Simulation summary

Within r2SCAN, calcium metavanadate [C2/m] is found to have an optical permittivity ε_opt of 3.74, an ionic contribution to the dielectric constant of 7.51, an index of refraction of 1.93, a linear birefringence of 0.247, a sub-bandgap reflectance of 0.101 and an electronic polarizability αe of 14.5 Å³ per formula unit.
Within r2SCAN, La(SeO₄)F [C2/m] is found to have an optical permittivity ε_opt of 2.76, an ionic contribution to the dielectric constant of 5.22, an index of refraction of 1.66, a linear birefringence of 0.042, a sub-bandgap reflectance of 0.062 and an electronic polarizability αe of 10.5 Å³ per formula unit.
Within HSE06, BaAs₂F₈ [C2/m] is found to have an optical permittivity ε_opt of 2.46, an index of refraction of 1.57, a linear birefringence of 0.082, a sub-bandgap reflectance of 0.049 and an electronic polarizability αe of 12.5 Å³ per formula unit.
Within HSE06, BaAsS₃ [P2₁/c] is found to have an optical permittivity ε_opt of 4.73, an index of refraction of 2.17, a linear birefringence of 0.043, a sub-bandgap reflectance of 0.137 and an electronic polarizability αe of 18.0 Å³ per formula unit.
Ca₂BiInO₆ [P2₁/c] was studied in HSE06, where its optical permittivity ε_opt equals 4.29, its index of refraction equals 2.07, its linear birefringence equals 0.021, its sub-bandgap reflectance equals 0.122 and its electronic polarizability αe equals 16.5 Å³ per formula unit.
BiGa₂Al(BO₃)₄ [C2] was studied in r2SCAN, where its optical permittivity ε_opt equals 3.63, its ionic contribution to the dielectric constant equals 9.33, its index of refraction equals 1.90, its linear birefringence equals 0.098, its sub-bandgap reflectance equals 0.097 and its electronic polarizability αe equals 21.3 Å³ per formula unit.
Within r2SCAN, Ru₂SeS₃ [P2₁] is found to have an optical permittivity ε_opt of 15.0, an ionic contribution to the dielectric constant of 3.49, an index of refraction of 3.87, a linear birefringence of 0.048, a sub-bandgap reflectance of 0.347 and an electronic polarizability αe of 18.4 Å³ per formula unit.
Within HSE06, CuPt-ordered InGaP₂ [R3m] is found to have an optical permittivity ε_opt of 9.14, an index of refraction of 3.02, a linear birefringence of 0.013, a sub-bandgap reflectance of 0.253 and an electronic polarizability αe of 16.0 Å³ per formula unit.
Ca₃In₂As₄ [Pnnm] was studied in r²SCAN and r²SCAN+rVV10, where its optical permittivity ε_opt equals 10.4, its ionic contribution to the dielectric constant equals 8.93, its index of refraction equals 3.22, its linear birefringence equals 0.086, its sub-bandgap reflectance equals 0.277 and its electronic polarizability αe equals 41.5 Å³ per formula unit.
Y6MgSi2S14 [P3] was studied in r2SCAN, where its optical permittivity ε_opt equals 6.39, its ionic contribution to the dielectric constant equals 9.39, its index of refraction equals 2.53, its linear birefringence equals 0.014, its sub-bandgap reflectance equals 0.188 and its electronic polarizability αe equals 73.5 Å³ per formula unit.
Within HSE06, Ba3Fe2TeO9 [P63mc] is found to have an optical permittivity ε_opt of 4.38, an index of refraction of 2.09, a linear birefringence of 0.048, a sub-bandgap reflectance of 0.125 and an electronic polarizability αe of 26.1 Å³ per formula unit.
Rb3NaW2O8 [P-3m1] was studied in r2SCAN, where its optical permittivity ε_opt equals 2.60, its ionic contribution to the dielectric constant equals 5.88, its index of refraction equals 1.61, its linear birefringence equals 0.035, its sub-bandgap reflectance equals 0.055 and its electronic polarizability αe equals 21.5 Å³ per formula unit.
Measurements on CuP2 (monoclinic, P21/c) find an electronic permittivity of 10.5 (film, 300 K, spectroscopic ellipsometry). Within r2SCAN, copper diphosphide [P2₁/c] is found to have an optical permittivity ε_opt of 14.5, an ionic contribution to the dielectric constant of 0.39, an index of refraction of 3.81, a linear birefringence of 0.157, a sub-bandgap reflectance of 0.341 and an electronic polarizability αe of 9.36 Å³ per formula unit.
SrCrF5 [C2/c] was studied in r²SCAN+U and HSE06, where its optical permittivity ε_opt equals 2.12, its ionic contribution to the dielectric constant equals 3.22, its index of refraction equals 1.46, its linear birefringence equals 0.023, its sub-bandgap reflectance equals 0.034 and its electronic polarizability αe equals 7.11 Å³ per formula unit.
CdZn₄Te₄Se [Imm2] was studied in r²SCAN and r²SCAN+rVV10, where its optical permittivity ε_opt equals 7.56, its ionic contribution to the dielectric constant equals 2.75, its index of refraction equals 2.75, its linear birefringence equals 0.017, its sub-bandgap reflectance equals 0.218 and its electronic polarizability αe equals 46.0 Å³ per formula unit.
Cd3ZnTe4 [I-42m] was studied in r²SCAN and r²SCAN+rVV10, where its optical permittivity ε_opt equals 7.60, its ionic contribution to the dielectric constant equals 2.90, its index of refraction equals 2.76, its linear birefringence equals 0.009, its sub-bandgap reflectance equals 0.219 and its electronic polarizability αe equals 43.1 Å³ per formula unit.